Calculated properties

Crystal; Space group; Case; measured; Method; Result
CoRhPd6; Fm-3m; -; -; DFT-r2SCAN; "max. atomic moment 2.36 μB; volume magnetization μ_0M 0.50 T; absolute DOS spin polarization at E_F 29 %; energy gain of the FM state over the most stable alternative spin configuration 33 meV per magnetic atom"
Mn2CrHf2N5; P21/m; -; -; r²SCAN+rVV10; formation energy per atom -1.26 eV atom⁻¹
Mn2P; P4/nmm; -; -; r²SCAN+rVV10; net magnetic moment μ 0.00 Bohr magnetons per atom
CaFe2Si2; I4/mmm; -; -; DFT-r2SCAN; "mass density 4.37 g/cm3; cohesive energy E_c 4.50 eV atom⁻¹; density of states at the Fermi energy 0.37 per eV per atom"
ScWO4; Pnc2; element: W; -; PBEsol+U+V (U and V by linear response); fundamental gap from Hubbard-corrected PBEsol (PBEsol+U+V) 1.51 eV
TiReO4; Cmmm; -; -; DFT-r2SCAN; "max. atomic moment 1.24 μB; volume magnetization μ_0M 0.00 T; absolute DOS spin polarization at E_F 0.0 %; energy gain of the FM state over the most stable alternative spin configuration -270 meV per magnetic atom"
PdCl3; C2/c; -; -; r²SCAN+rVV10; average volume per atom 22.1 Å³ per atom
AcBr3; P63/m; -; -; DFT-r2SCAN; calculated band-gap energy 4.63 eV
TaTcSi; Pnma; -; -; DFT-PBE; net magnetic moment μ 0.00 Bohr magnetons per atom
SrFeGaO4; P2/m; -; -; r²SCAN+U+rVV10; "mass density 5.14 g/cm3; ΔE vs. competing phases 142 meV/atom"
KCoAsO4; R-3; -; saturation moment per atom = 0.3143 μB (powder, in a saturating field, 2 K, SQUID magnetisation); r²SCAN+U+rVV10; "max. atomic moment 2.61 μB; volume magnetization μ_0M 0.00 T; energy gain of the FM state over the most stable alternative spin configuration -1 meV per magnetic atom"
KMgAl2P3; Ama2; -; -; DFT-r2SCAN; "mass density 2.13 g/cm3; cohesive energy E_c 3.54 eV atom⁻¹"
TaCo2Al5; I4/mmm; -; -; DFT-r2SCAN; formation energy per atom -0.43 eV atom⁻¹
CaNi2Pt3; P6/mmm; -; -; DFT-r2SCAN; formation energy per atom -0.50 eV atom⁻¹
florenskyite (TiFeP); -; -; -; DFT-PBE; "modulus of elasticity in shear 126.9 GPa; elastic modulus 318 GPa"
HoCoBS; P4/nmm; -; -; DFT-PBE; "modulus of elasticity in shear 75 GPa; elastic modulus 181 GPa"